Computed values

Task: estimate the r2SCAN result for the AlN2Nb(11-20) surface (space group R-3m) (8.7 Å thin film).
Answer: electron work function 3.36 eV

Task: estimate the PET-OMat-S+D3(BJ) (machine-learned potential) result for a neutral Nb-site vacancy in ilmenite-type NaNbO3 (space group R-3) (40-atom cell, chemical potentials of the pure elements).
Answer: E_f 16.16 eV

Q: What does LDA give for a neutral native Ga interstitial in GaInN3Sc (space group P3m1) (24-atom cell, chemical potentials of the pure elements) (remark: doubtful: it includes the strain energy of another functional's geometry)?
A: The E_f is 4.20 eV.

Task: estimate the LDA result for the AsSb(11-20) surface (space group R3m) (14.2 Å thin film) (remark: doubtful: it includes the strain energy of another functional's geometry).
Answer: surface energy 0.78 J m⁻²

Q: What does PBE+D3(BJ) give for S4SnTi (space group P2/m)?
A: The mean interlayer distance is 5.587 angstrom.

Q: What does HSE06 give for OSTh (space group P4/nmm)?
A: The calculated largest Eg near the Fermi energy is 2.049 eV and the calculated gap between the highest occupied and lowest unoccupied levels is 2.049 eV.
As measured, it has a band gap of 2.22 eV (single crystal, single-crystal optical absorption).

Q: What does r2SCAN give for Sb replacing Ge in GeNi4Si3 (space group R3) (1 in every 4 substituted)?
A: The substitutional energy is 1.66 eV.

Task: estimate the PBE result for a neutral O-site vacancy (next to 1 O, 2 Si and 1 Sn) in GeO8Si2Sn (space group Cmmm) (supercell of 24 atoms).
Answer: average displacement of first-nearest-neighbor atoms away from the defect site -0.224 angstrom and maximum host-atom displacement 0.816 angstrom

Q: What does PET-OMAD-S (machine-learned potential) give for N replacing Ge in C3GeSi4 (space group P-43m) (1 in every 4 substituted)?
A: The substitutional energy is -4.30 eV.

Task: estimate the rev-vdW-DF2 result for a neutral Ge-site vacancy (site 2 of 15) in Ge15Si (space group P3m1) (supercell of 48 atoms) (remark: doubtful: the moment doesn't fit the electron count, so bands are partly filled on this k-mesh).
Answer: total magnetic moment per cell 0.518 μ_B and maximum local spin moment 0.049 μ_B

Task: estimate the LDA result for a two-dimensional (2D) nanosheet of SSeTi (space group P3m1) (3-layer).
Answer: energy of cleavage 0.31 J m⁻²

Task: estimate the PBE+D3(BJ) result for the (110) surface of zinc-blende GaN (space group F-43m) (6.4 Å film).
Answer: electron affinity χ 4.23 eV
Measurements on GaN (P63mc) find an electron affinity of 4.1 eV (n-type).

Task: estimate the HSE06@PBE result for Be2BrCl3 (space group Cm).
Answer: calculated electronic band gap 7.36 eV

Q: What does PBEsol give for the Hg4MgTe5(100) surface (space group I-4m2) (9.2 Å thin film)?
A: The surface energy is 0.21 J m⁻².

Q: What does PBEsol give for the BaCa(110) surface (space group Pm-3m) (13.1 Å thin film)?
A: The density of states within about 0.2 eV of the Fermi energy is 1.680 states/eV per atom.

Q: What does PBE give for chalcopyrite As2CdSi?
A: The length of lattice vector a is 5.978 angstrom, the cell length c is 11.10 angstrom, the density is 4.863 g/cm^3, the ⟨dNN⟩ is 2.465 angstrom and the minimum interatomic distance is 2.396 angstrom.
When As2CdSi (I-42d) is measured, a = 5.884, c = 10.882 Å (chalcopyrite, 298 K) and the density is 5.12 g/cm³ (chalcopyrite, X-ray density, X-ray diffraction).

Task: estimate the LDA result for a two-dimensional (2D) nanosheet of MoNbSe4 (space group Pmmn) (layer count 1).
Answer: density of states within about 0.2 eV of the Fermi energy 0.681 states/eV per atom

Task: estimate the PBEsol result for Ga replacing Cd in CdNi2O4 (space group I4_1/a) (1 in every 4 substituted).
Answer: length of lattice vector a 5.853 angstrom, cell length c 8.561 angstrom, average distance from the dopant site to its 4 nearest neighbors 1.890 angstrom and change in cell volume per atom -2.714 %

Task: estimate the SevenNet-0 (machine-learned potential) result for SnSiO4 (space group C2221).
Answer: Debye temperature from elastic wave velocities 281.6 K

Task: estimate the optB88-vdW result for a two-dimensional (2D) nanosheet of ε-MoO3 (layer count 1).
Answer: ionization potential (IP) 8.53 eV
Experimentally, MoO3 (Pnma) has an ionisation energy of 9.5 eV.

Task: estimate the RPBE result for the SiZr2(101) surface (space group I4/mcm) (4.1 Å thin film).
Answer: density of states within about 0.2 eV of the Fermi energy 1.029 states/eV per atom

Task: estimate the AM05 result for Hf2N4TiZr (space group Pmmm).
Answer: density of states within about 0.4 eV of the Fermi energy 0.350 states/eV per atom

Task: estimate the PBEsol result for the CN2NbW2(100) surface (space group C2) (12.1 Å thin film).
Answer: surface energy 3.38 J m⁻²

Q: What does PBEsol give for a neutral N vacancy (next to 3 In and 3 Y) in YIn2N3 (space group P-3m1) (24-atom cell)?
A: The average displacement of first-nearest-neighbor atoms away from the defect site is 0.012 angstrom and the maximum host-atom displacement is 0.066 angstrom.